How well do first-principles methods describe BiMnVO5 (P-1)?

Néel temperature: calculated: r2SCAN+U 34 K | expt.: 11.5 K (roughly, by magnetic susceptibility and heat capacity)
Band gap: calculated: DFT-PBEsol 0.93 eV; DFT-HSE06 2.85 eV; DFT-r2SCAN 1.48 eV; r2SCAN+U 2.14 eV; r2SCAN+U+rVV10 2.04 eV; r2SCAN+rVV10 1.32 eV | expt.: 1.8 eV (powder, diffuse reflectance)